Calculated properties

| crystal | space group | theory | mean atomic volume [Å³/atom] | experiment |
|---|---|---|---|---|
| TiZnAl6 | P4/mmm | r²SCAN | 16 | - |
| MgCuGa2 | Cmcm, orthorhombic | r²SCAN | 16 | - |
| V6MnRu | Amm2, orthorhombic | r²SCAN | 13 | - |
| V2O3 | P21/c | r2SCAN+U | 11 | V2O3 (R-3c): volume 9.86 Å³/atom (diffraction) |
| Cm6HfO12 | R-3 | r²SCAN | 15 | - |
| K4LiPu3O8 | R-3m, rhombohedral | r²SCAN | 16 | - |
| Mg3Ge2 | P4_32_12, tetragonal | r²SCAN | 20 | - |
| ScAu8Al2 | C2/m, monoclinic | r²SCAN | 17 | - |
| LaRuGe3 | I4mm, tetragonal | r²SCAN | 20 | - |
| La3Mg3AuTl2 | P-62m, hexagonal | r²SCAN | 28 | - |
| Sr2MnGaS5 | P1, triclinic | r²SCAN | 22 | - |
| TiVW6 | P4/mmm, tetragonal | r²SCAN | 15 | - |
| Pd4PtCu | P2/m | r²SCAN | 14 | - |
| ZrIrZn | Cmcm, orthorhombic | r²SCAN | 17 | - |
| BaGeWO6 | P-31c, trigonal | r²SCAN | 15 | - |
| CmB3O6 | C2/c, monoclinic | r²SCAN | 10 | - |